First-principles data

SnTi₂Ca₂SiO₁₀ (space group C2, #5), +0.75% isotropic strain within the (010) plane; rigid-ion Morse (force field); volume 12.8 Å^3/atom
Mg4NiRh (space group Cmmm); r²SCAN; volume 16.8 Å^3/atom
Mg₄STe₃ (space group Cm, #8), -2% isotropic strain within the (001) plane; PBEsol+D3(BJ); volume 28.8 Å^3/atom
Co₂Si (space group Fm3̄m, #225); GGA-PBEsol; volume 11.8 Å^3/atom; vs experiment: Co2Si (Pnma): volume = 10.89 Å³/atom (diffraction)
Cu₃Si (space group Pm3̄m, #221); PET-MAD-S 1.6 (machine-learned potential); volume 11.7 Å^3/atom
AlBP₂ (space group P4̄m2, #115), +0.5% isotropic strain within the (001) plane; r²SCAN; volume 16.0 Å^3/atom
AuSrBaO₂I (space group C2/m, #12); r²SCAN; volume 26.8 Å^3/atom
RhSrGe₃ (space group I4mm, #107), under 5 GPa; r²SCAN+SOC; volume 19.1 Å^3/atom